DFT results

V3B4 in Immm, (100)-oriented surface, 4.4 Å film
functional: LDA
work function φ: 4.97 eV

ordered W0.75Mo0.25Se1.75Te0.25 in P3m1, neutral missing Se atom (v_{Se}) (site 6 of 7), 36-atom cell, from the pure elements
functional: rev-vdW-DF2
energy of formation: 3.08 eV

Y2GeI2 in R-3m, 2D form, 1 layer
functional: PBE+D3(BJ)
remark: doubtful: the gap is so narrow that the bands may be crossed or inverted
computed electronic band gap: 0.14 eV

NaAlSi in Cmme, neutral missing Na atom (v_{Na}), under -1% of biaxial strain in the (110) plane, 24-atom cell, from the pure elements
functional: revTPSS
remark: doubtful: it includes the strain energy of another functional's geometry
energy of formation: 1.14 eV

Al2In2BP5 in Cm, (010)-oriented surface, 7.7 Å film
functional: HSE06@PBE
computed minimum direct band gap: 2.058 eV

ordered Sc0.5Ga0.25Al0.25N in P3m1
functional: PBEsol
computed maximum gap around the Fermi energy: 2.709 eV
computed occupied-unoccupied gap: 2.709 eV

Mg2Cu3Zn in R-3m, substitutional In impurity at the Zn site (In_{Zn}), 1 in 4
functional: PBE
lattice parameter a: 5.090 Å
lattice constant c: 12.37 Å
average distance from the dopant site to its 6 nearest neighbors: 2.613 Å
relative change in volume per atom: 2.735 %

In3AsSb2 in Imm2, (010)-oriented surface, 6.9 Å film
functional: PBE+D3
E_vac − E_CBM: 4.26 eV

tetragonal AgGaS2, (110)-oriented surface, 6.1 Å film
functional: PET-MAD-S 1.6 (machine-learned potential)
surface energy σ: 0.48 J m⁻²

TaWCN in Pmm2, substitutional Nb impurity at the Ta site (Nb_{Ta}), 12.5% Nb
functional: r2SCAN
lattice parameter a: 2.860 Å
b lattice parameter: 2.946 Å
lattice constant c: 5.082 Å
average distance from the dopant site to its 6 nearest neighbors: 2.244 Å
relative change in volume per atom: 0.013 %

ordered Mg0.5Zn0.5O in R-3m, (10-10)-oriented surface, 5.2 Å film
functional: LDA
E_vac − E_CBM: 3.68 eV

Hf5ZrN6 in P-6m2
functional: PBE
formation enthalpy: -1.69 eV/atom

Nb2Se3 in P21/m, (010)-oriented surface, 6.9 Å film
functional: r2SCAN
mean density of states in a window of roughly ±0.2 eV centred on EF: 0.389 states/eV per atom

TiAs in P63/mmc, P substituting for As (site 2 of 2), 1 in 16
functional: PBE
mean density of states in a window of roughly ±0.4 eV centred on EF: 0.560 states/eV per atom

FeCoP in P-62m
functional: PBEsol
magnetic moment per atom: 0.70 μB/atom

TiO2-II in Pbcn, (100) surface, 9.1 Å film
functional: LDA
ionization energy: 8.05 eV
experiment: TiO2 (phase not stated): ionisation energy = 7.3 eV

B1 InN, (001)-oriented surface, 9.3 Å film
functional: LDA
remark: doubtful
work function φ: 4.58 eV

monoclinic InGaO3 in C2/m, (100)-oriented surface, 6.3 Å film
functional: MACE-MPA-0 (machine-learned potential)
surface energy σ: 0.38 J m⁻²

Zr3Cu4Si2 in P-62m
functional: PBEsol
volume per atom: 15.1 Å³ per atom
experiment: volume = 15.55 Å³/atom (diffraction)

Mg3Zn2CdO6 in P31m, (10-10)-oriented surface, 5.0 Å film
functional: PBEsol
computed minimum direct band gap: 2.095 eV

In3Al2GaP3As3 in Cm
functional: revPBE
average electron effective mass: 0.09 m₀

ordered Hf0.5Zr0.5C in R-3m, neutral Zr-on-Hf antisite defect (Zr_{Hf}), 28-atom cell
functional: PBE
average outward displacement of the defect's nearest neighbors: 0.011 Å
largest host-atom relaxation distance: 0.011 Å

MnFeGe4 in I422
functional: PET-OMat-S (machine-learned potential)
remark: without LO-TO splitting
top zone-centre optical mode: 301 cm^-1

ordered Zr0.5Ti0.5AlSb in F222
functional: LDA
mean density of states in a window of roughly ±0.4 eV centred on EF: 0.478 states/eV per atom

Zr3Al, (0001) film, about 10 Å thick
functional: PBEsol
lattice parameter a: 6.123 Å
mean NN distance: 2.962 Å
geometric thickness (center to center of the outermost atoms): 7.445 Å

Ga2SeS in P3m1, neutral S vacancy (site 4 of 4), 48-atom cell
functional: PBE0
computed maximum gap around the Fermi energy: 1.754 eV
computed occupied-unoccupied gap: 1.754 eV

ordered Ga0.5Al0.5As0.5Sb0.5 in Pmm2
functional: PBE
lattice parameter a: 4.230 Å
b lattice parameter: 4.238 Å
lattice constant c: 5.980 Å

Nb3Sb in Pm-3n
functional: SevenNet-0 (machine-learned potential)
longitudinal sound velocity vl (polycrystalline): 5.607 km/s
transverse acoustic velocity vT in polycrystalline form: 2.831 km/s
Debye temperature from elastic wave velocities: 355.8 K
experiment: Debye temperature = 345 K (by calorimetry)

TlGaS2 in P3m1, 2D form, 4 layers
functional: PBE+D3(BJ)
cleavage energy: 0.42 J m⁻²

ordered Zr0.75Hf0.25Se2, substitutional Cl impurity at the Se site (Cl_{Se}) (site 2 of 6) in a sheet, 1 in 24
functional: PBEsol
remark: doubtful
ΔE_sub: -0.17 eV

baddeleyite-type HfO2, (010)-oriented surface, 5.2 Å film
functional: PBEsol
E_vac − E_CBM: 1.90 eV
experiment: HfO2 (phase not stated): electron affinity = 2.5 eV

SnPbSe2 in P4/mmm
functional: PBEsol
mass per unit volume: 7.317 g/cm^3
mean NN distance: 3.016 Å
avg. distance from Sn to its 6 NNs: 3.017 Å
avg. distance from Pb to its 6 NNs: 3.017 Å